Computed values

1. YAsP4 [P21/m, monoclinic]: Boltzmann equation in r2SCAN Wigner coherence term as a fraction of the total lattice thermal conductivity at 300 K (r2SCAN, Boltzmann transport) 1.03 %, ratio of largest to smallest principal lattice thermal conductivity at 300 K from the phonon Boltzmann equation at the r²SCAN level 1.52, lattice contribution to the thermal conductivity along the least conducting axis at 300 K, calculated by solving the BTE with the r²SCAN functional 6.07 W m-1 K-1, mean fractional phonon linewidth ⟨Γ/ω⟩ at T = 300 K from r²SCAN 0.8 %, Tr(κL)/3 (r2SCAN, T = 300 K) 8.09 W m-1 K-1
2. alpha-Cu2BaSe2: Boltzmann equation in r2SCAN+rVV10 Wigner coherence term as a fraction of the total lattice thermal conductivity at 300 K (r2SCAN, Boltzmann transport) 22.77 %, ratio of largest to smallest principal lattice thermal conductivity at 300 K from the phonon Boltzmann equation at the r²SCAN level 1.35, lattice contribution to the thermal conductivity along the least conducting axis at 300 K, calculated by solving the BTE with the r²SCAN functional 0.75 W m-1 K-1, average relative linewidth ⟨Γ/ω⟩ at 300 K from the r2SCAN phonon Boltzmann equation 6.69 %, isotropic average of the lattice thermal conductivity tensor at 300 K (Boltzmann transport, r2SCAN meta-GGA) 0.87 W m-1 K-1; vs expt.: thermal conductivity = 0.68 W/(m K) (polycrystal, 94% dense, 295 K, laser flash)
3. chalcopyrite cadmium tin phosphide [I-42d, tetragonal]: Boltzmann equation in r2SCAN Wigner coherence term as a fraction of the total lattice thermal conductivity at 300 K (r2SCAN, Boltzmann transport) 0.60 %, ratio of largest to smallest principal lattice thermal conductivity at 300 K from the phonon Boltzmann equation at the r²SCAN level 1.04, lattice contribution to the thermal conductivity along the least conducting axis at 300 K, calculated by solving the BTE with the r²SCAN functional 16.97 W m-1 K-1, average relative linewidth ⟨Γ/ω⟩ at 300 K from the r2SCAN phonon Boltzmann equation 0.48 %, Tr(κL)/3 (r2SCAN, T = 300 K) 17.2 W m-1 K-1; vs expt.: thermal conductivity = 14 W/(m K) (chalcopyrite, 300 K)
4. MgCuAgSiTe4 [I-4, tetragonal]: Boltzmann equation in r2SCAN+rVV10 Wigner coherence term as a fraction of the total lattice thermal conductivity at 300 K (r2SCAN, Boltzmann transport) 3.00 %, ratio of largest to smallest principal lattice thermal conductivity at 300 K from the phonon Boltzmann equation at the r²SCAN level 1.36, lattice contribution to the thermal conductivity along the least conducting axis at 300 K, calculated by solving the BTE with the r²SCAN functional 1.82 W m-1 K-1, average relative linewidth ⟨Γ/ω⟩ at 300 K from the r2SCAN phonon Boltzmann equation 2.22 %, isotropic average of the lattice thermal conductivity tensor at 300 K (Boltzmann transport, r2SCAN meta-GGA) 2.26 W m-1 K-1
5. magnesium sulfide [F-43m, cubic]: Boltzmann equation in r2SCAN Wigner coherence term as a fraction of the total lattice thermal conductivity at 300 K (r2SCAN, Boltzmann transport) 0.45 %, ratio of largest to smallest principal lattice thermal conductivity at 300 K from the phonon Boltzmann equation at the r²SCAN level 1.00, lattice contribution to the thermal conductivity along the least conducting axis at 300 K, calculated by solving the BTE with the r²SCAN functional 43.36 W m-1 K-1, average relative linewidth ⟨Γ/ω⟩ at 300 K from the r2SCAN phonon Boltzmann equation 0.63 %, Tr(κL)/3 (r2SCAN, T = 300 K) 43.4 W m-1 K-1
6. beta-gallium(II) sulfide [P63/mmc, hexagonal]: Boltzmann equation in r2SCAN+rVV10 Wigner coherence term as a fraction of the total lattice thermal conductivity at 300 K (r2SCAN, Boltzmann transport) 0.16 %, ratio of largest to smallest principal lattice thermal conductivity at 300 K from the phonon Boltzmann equation at the r²SCAN level 13.32, lattice contribution to the thermal conductivity along the least conducting axis at 300 K, calculated by solving the BTE with the r²SCAN functional 3.07 W m-1 K-1, average relative linewidth ⟨Γ/ω⟩ at 300 K from the r2SCAN phonon Boltzmann equation 0.47 %, isotropic average of the lattice thermal conductivity tensor at 300 K (Boltzmann transport, r2SCAN meta-GGA) 28.24 W m-1 K-1; vs expt.: thermal conductivity = 10 W/(m K) (single crystal, in the basal plane, 295 K, steady-state heat flow)
7. Ga2TeSe2 [I41md, tetragonal]: Boltzmann equation in r2SCAN+rVV10 Wigner coherence term as a fraction of the total lattice thermal conductivity at 300 K (r2SCAN, Boltzmann transport) 2.21 %, ratio of largest to smallest principal lattice thermal conductivity at 300 K from the phonon Boltzmann equation at the r²SCAN level 1.04, lattice contribution to the thermal conductivity along the least conducting axis at 300 K, calculated by solving the BTE with the r²SCAN functional 3.01 W m-1 K-1, average relative linewidth ⟨Γ/ω⟩ at 300 K from the r2SCAN phonon Boltzmann equation 1.12 %, isotropic average of the lattice thermal conductivity tensor at 300 K (Boltzmann transport, r2SCAN meta-GGA) 3.10 W m-1 K-1
8. LSO (LSO): Boltzmann equation in r2SCAN Wigner coherence term as a fraction of the total lattice thermal conductivity at 300 K (r2SCAN, Boltzmann transport) 10.96 %, ratio of largest to smallest principal lattice thermal conductivity at 300 K from the phonon Boltzmann equation at the r²SCAN level 1.16, lattice contribution to the thermal conductivity along the least conducting axis at 300 K, calculated by solving the BTE with the r²SCAN functional 3.20 W m-1 K-1, average relative linewidth ⟨Γ/ω⟩ at 300 K from the r2SCAN phonon Boltzmann equation 1.83 %, Tr(κL)/3 (r2SCAN, T = 300 K) 3.53 W m-1 K-1; vs expt.: thermal conductivity = 5.3 W/(m K) (monoclinic C, single crystal)
9. AuGeAs [C2, monoclinic]: Boltzmann equation in r2SCAN+rVV10 Wigner coherence term as a fraction of the total lattice thermal conductivity at 300 K (r2SCAN, Boltzmann transport) 0.19 %, ratio of largest to smallest principal lattice thermal conductivity at 300 K from the phonon Boltzmann equation at the r²SCAN level 2.15, lattice contribution to the thermal conductivity along the least conducting axis at 300 K, calculated by solving the BTE with the r²SCAN functional 11.77 W m-1 K-1, average relative linewidth ⟨Γ/ω⟩ at 300 K from the r2SCAN phonon Boltzmann equation 0.46 %, isotropic average of the lattice thermal conductivity tensor at 300 K (Boltzmann transport, r2SCAN meta-GGA) 20.53 W m-1 K-1, mean phonon thermal conductivity κph at 300 K and 20 nm grain size calculated using r2SCAN with van der Waals corrections 3.546 W m-1 K-1
10. Cu2ZnSnS4 [I-4]: Boltzmann equation in r2SCAN Wigner coherence term as a fraction of the total lattice thermal conductivity at 300 K (r2SCAN, Boltzmann transport) 1.45 %, ratio of largest to smallest principal lattice thermal conductivity at 300 K from the phonon Boltzmann equation at the r²SCAN level 1.03, lattice contribution to the thermal conductivity along the least conducting axis at 300 K, calculated by solving the BTE with the r²SCAN functional 9.29 W m-1 K-1, average relative linewidth ⟨Γ/ω⟩ at 300 K from the r2SCAN phonon Boltzmann equation 2.09 %, isotropic average of the lattice thermal conductivity tensor at 300 K (Boltzmann transport, r2SCAN meta-GGA) 9.38 W m-1 K-1; vs expt.: thermal conductivity = 5.1 W/(m K) (single crystal, 295 K, 3-omega method)
11. pyrochlore yttrium pyrogermanate [Fd-3m, cubic]: Boltzmann equation in r2SCAN Wigner coherence term as a fraction of the total lattice thermal conductivity at 300 K (r2SCAN, Boltzmann transport) 8.00 %, ratio of largest to smallest principal lattice thermal conductivity at 300 K from the phonon Boltzmann equation at the r²SCAN level 1.00, lattice contribution to the thermal conductivity along the least conducting axis at 300 K, calculated by solving the BTE with the r²SCAN functional 7.83 W m-1 K-1, average relative linewidth ⟨Γ/ω⟩ at 300 K from the r2SCAN phonon Boltzmann equation 2.30 %, Tr(κL)/3 (r2SCAN, T = 300 K) 7.83 W m-1 K-1
12. Ti2ZnMgO6 [R3, rhombohedral]: Boltzmann equation in r2SCAN Wigner coherence term as a fraction of the total lattice thermal conductivity at 300 K (r2SCAN, Boltzmann transport) 8.64 %, ratio of largest to smallest principal lattice thermal conductivity at 300 K from the phonon Boltzmann equation at the r²SCAN level 1.13, lattice contribution to the thermal conductivity along the least conducting axis at 300 K, calculated by solving the BTE with the r²SCAN functional 5.88 W m-1 K-1, average relative linewidth ⟨Γ/ω⟩ at 300 K from the r2SCAN phonon Boltzmann equation 2.62 %, Tr(κL)/3 (r2SCAN, T = 300 K) 6.37 W m-1 K-1
13. Zn2Ge3O8 [P4332]: Boltzmann equation in r2SCAN Wigner coherence term as a fraction of the total lattice thermal conductivity at 300 K (r2SCAN, Boltzmann transport) 4.65 %, ratio of largest to smallest principal lattice thermal conductivity at 300 K from the phonon Boltzmann equation at the r²SCAN level 1.00, lowest directional κL at 300 K (r2SCAN) 10.97 W m-1 K-1, average relative linewidth ⟨Γ/ω⟩ at 300 K from the r2SCAN phonon Boltzmann equation 1.44 %, isotropic average of the lattice thermal conductivity tensor at 300 K (Boltzmann transport, r2SCAN meta-GGA) 10.97 W m-1 K-1
14. MgCaLiSiN3 [C2/m, monoclinic]: Boltzmann equation in r2SCAN Wigner coherence term as a fraction of the total lattice thermal conductivity at 300 K (r2SCAN, Boltzmann transport) 11.49 %, ratio of largest to smallest principal lattice thermal conductivity at 300 K from the phonon Boltzmann equation at the r²SCAN level 1.37, lattice contribution to the thermal conductivity along the least conducting axis at 300 K, calculated by solving the BTE with the r²SCAN functional 4.56 W m-1 K-1, mean fractional phonon linewidth ⟨Γ/ω⟩ at T = 300 K from r²SCAN 2.4 %, Tr(κL)/3 (r2SCAN, T = 300 K) 5.5 W m-1 K-1
15. antiperovskite Ca3SnO [Pm-3m]: Boltzmann equation in r2SCAN Wigner coherence term as a fraction of the total lattice thermal conductivity at 300 K (r2SCAN, Boltzmann transport) 3.68 %, ratio of largest to smallest principal lattice thermal conductivity at 300 K from the phonon Boltzmann equation at the r²SCAN level 1.00, lattice contribution to the thermal conductivity along the least conducting axis at 300 K, calculated by solving the BTE with the r²SCAN functional 6.84 W m-1 K-1, average relative linewidth ⟨Γ/ω⟩ at 300 K from the r2SCAN phonon Boltzmann equation 1.54 %, Tr(κL)/3 (r2SCAN, T = 300 K) 6.84 W m-1 K-1; vs expt.: Ca3SnO (Pm-3m): thermal conductivity = 1.7 W/(m K) (polycrystal, doped, 290 K, four-contact measurement)
16. Sn2Be2As3P [C2, monoclinic]: Boltzmann equation in r2SCAN Wigner coherence term as a fraction of the total lattice thermal conductivity at 300 K (r2SCAN, Boltzmann transport) 0.12 %, ratio of largest to smallest principal lattice thermal conductivity at 300 K from the phonon Boltzmann equation at the r²SCAN level 1.06, lattice contribution to the thermal conductivity along the least conducting axis at 300 K, calculated by solving the BTE with the r²SCAN functional 23.48 W m-1 K-1, average relative linewidth ⟨Γ/ω⟩ at 300 K from the r2SCAN phonon Boltzmann equation 0.40 %, Tr(κL)/3 (r2SCAN, T = 300 K) 24.4 W m-1 K-1